compound & space group & case & experiment & functional & remark & calculated Eg [eV] \\
\hline
ZnHg7Se4Te4 & P3m1 & - & - & r²SCAN & - & 0.00 \\
Ba3STeSe & P2/m & - & - & mTASK & - & 3.65 \\
(100) LaFeIrSi2 surface & I-4m2 & 12.2 Å film & - & r²SCAN+rVV10 & doubtful & 0.00 \\
(100) Ta3WMo surface & C2/m & 13.1 Å film & - & r²SCAN+SOC & - & 0.00 \\
Ni2In3Sb & Fmm2 & - & - & r²SCAN+rVV10 & - & 0.00 \\
K2CdO2 & Pbcn & - & - & HSE & - & 2.70 \\
Zr6C2N & P42/mnm & (100) surface, 10.8 Å film & - & HSE & - & 0.00 \\
Ni3CuAl2 & P4/mmm & (110) surface, 8.2 Å film & - & MS-B86bl & - & 0.00 \\
BaGaSnH & P3m1 & - & - & WC & - & 0.17 \\
CaPdGa2Si & C2 & - & - & HISS & - & 0.00 \\
H2Cd2O3 & P-3m1 & - & - & r²SCAN+D3(BJ) & - & 1.29 \\
W2GeSi3 & Immm & - & - & HSE & - & 0.00 \\
(100) Zn7Al surface & I4/mmm & 5.8 Å film & - & r²SCAN & - & 0.00 \\
cobalt digermanide & - & thin (100)-oriented layer, about 7 Å thick, with Pt for the outermost Co & - & HISS+SOC & - & 0.00 \\
Pd6Sn2Si & - & (10-10) film, about 12 Å thick (on the ordered crystal's own axes), with Ni for the outermost Pd & - & r²SCAN & - & 0.00 \\
AgSb2Te4 & R-3m & - & - & rVV10 & - & 0.00 \\
Lu3ScHfN4 & Cm & - & - & GGA-PBEsol & - & 0.00 \\
NiPt3TiSi3 & Cmm2 & - & - & HSE & - & 0.00 \\
La2AgP2O & C2/m & - & - & r²SCAN & - & 0.35 \\
Sc2GeSe & P4/mmm & - & - & optB88-vdW & - & 0.00 \\
Cs2CdPb & Cmcm & - & - & HSE12s & - & 0.52 \\
(100) LaPtAuAl2 surface & P4/nmm & 8.7 Å film & - & HSE & - & 0.00 \\
zirconium tungstate & C2/m & - & ZrW2O8 (P213): band gap = 4.0 eV & HSEsol & - & 4.34 \\
(11-20) TiRhGe surface & P6_3/mmc & 8.6 Å film & - & HSE & - & 0.00 \\
(010) MnIr5 surface & Cmmm & 17.0 Å film & - & PBEsol+DMFT & - & 0.00 \\
(100) ScAlGe surface & Cmcm & 9.8 Å film & - & LDA & - & 0.00 \\
(100) tristrontium diarsenide surface & Immm & 6.8 Å film & - & HSE & - & 0.00 \\
(10-10) YNi2Ge surface & P6_3/mmc & 10.5 Å film & - & r²SCAN+rVV10 & - & 0.00 \\
GdCrO3 & Pnma & - & band gap = 3.21 eV (powder, UV-Vis diffuse reflectance) & GGA-PBEsol & not the ground state & 0.52 \\
Ti2NiAs & P2_1/m & - & - & GGA-PBEsol & - & 0.00 \\
CaCu4Zn2 & I4/mmm & (101) surface, 7.8 Å film & - & r²SCAN & - & 0.00 \\
AgSn2As3 & Cc & - & - & LDA & - & 0.00 \\